Computed values

compound & symmetry & system & method & result & lab value \\
\hline
Zr6NbIn5 & Cmmm & - & r²SCAN & imaginary part of the interband dielectric function at 3 eV 16; imaginary part of the interband dielectric function at 5 eV 10 & - \\
BaAl3 & P63/mmc & - & r²SCAN & Drude plasma energy ħΩ_p 3.94 eV; RMS Fermi velocity 4.48 ×10⁵ m/s; ρλ 16.1 ×10⁻¹⁶ Ω m²; lowest free-carrier plasma energy 2.37 eV; maximum plasma frequency 5.94 eV; product of bulk resistivity and mean free path (ρ0λ) along the optimal axis 8.24 ×10⁻¹⁶ Ω m² & - \\
Pd2AlBi & P4/mmm & - & r²SCAN & R at λ = 450 nm 61 %; R at λ = 550 nm 62 %; R at λ = 633 nm 60 %; R at λ = 650 nm 61 % & - \\
UFe2Ni & No. 123 & - & r²SCAN & magnetic moment 0.40 μB/atom & - \\
SrCa3Zn & Cm & - & r²SCAN & (ρλ)_max (worst transport axis) 59.4 ×10⁻¹⁶ Ω m²; current spin polarisation P -24 % & - \\
SrCaPd5Ge2 & P4/mmm & - & r²SCAN & principal component of the electric field gradient at the strontium site -0.61 ×10²¹ V/m²; asymmetry parameter of the electric field gradient at Sr 0.00; magnitude of CQ(Sr) 4.48 MHz; highest NQR transition frequency for Sr 0.746 MHz; principal component of the electric field gradient at the calcium site -2.08 ×10²¹ V/m²; asymmetry parameter of the electric field gradient at Ca 0.00 & - \\
C3H5N3O8 & Cmc21 & - & r²SCAN+rVV10 & average QTAIM atomic volume of C 7.1 Å3; average QTAIM atomic volume of H 5.0 Å3; average QTAIM atomic volume of O 14.9 Å3; average QTAIM atomic volume of N 5.9 Å3 & - \\
chalcopyrite CuInS2 & I-42d & - & r²SCAN & shear elastic modulus 27.2 GPa; Young's modulus E 72.7 GPa; Poisson's ratio ν 0.34; mass density 4.75 g cm⁻³; modulus of hydrostatic compression 73.6 GPa; universal anisotropy index A^U 1.1 & density 4.78 g/cm³ (roquesite, calculated from cell, X-ray cell), bulk modulus 75 GPa \\
GdV2O4 & No. 5 & - & HSE06 & calculated Eg 1.49 eV & - \\
RbBaUBr6 & No. 163 & - & r²SCAN+U & E_above_hull 54 meV/atom; mass density 3.94 g cm⁻³ & - \\
Ta4Nb2Ga3C3 & No. 15 & - & r²SCAN & formation energy per atom -0.59 eV/atom & - \\
Co2Rh & Cm & - & r²SCAN & shear elastic modulus 94.0 GPa; Young's modulus E 248 GPa; Poisson's ratio ν 0.32; mass density 10.2 g cm⁻³; modulus of hydrostatic compression 227 GPa; universal anisotropy index A^U 0.25 & - \\
SrAgInSn2 & I-4m2 & 119Sn Mössbauer spectrum & r²SCAN & δIS (Sn, rel. to CaSnO3 or SnO2) 1.97 mm/s; Sn Mössbauer ΔEQ 0.98 mm/s; principal component of the electric field gradient at the tin site -11.4 ×10²¹ V/m²; asymmetry parameter of the electric field gradient at Sn 0.46 & - \\
Rb3Rh2O4 & No. 63 & - & r²SCAN shifted to the HSE06 gap & direct optical absorption onset E_onset at 10 μm⁻¹ 1.58 eV; ideal solar conversion efficiency of a 0.5 micron thick PV cell without phonon-assisted absorption 30.0 % & - \\
C12H16N2O4S & No. 5 & - & r²SCAN+rVV10 & principal component of the electric field gradient at the sulfur site 0.38 ×10²¹ V/m²; asymmetry parameter of the electric field gradient at S 0.26; magnitude of CQ(S) 0.642 MHz; highest NQR transition frequency for S 0.325 MHz & - \\
LaPdZn4 & No. 51 & - & r²SCAN & imaginary part of the interband dielectric function at 0.5 eV 84; imaginary part of the interband dielectric function at 0.75 eV 56; imaginary part of the interband dielectric function at 1 eV 34; imaginary part of the interband dielectric function at 1.25 eV 25; imaginary part of the interband dielectric function at 1.5 eV 20; imaginary part of the interband dielectric function at 2 eV 19 & - \\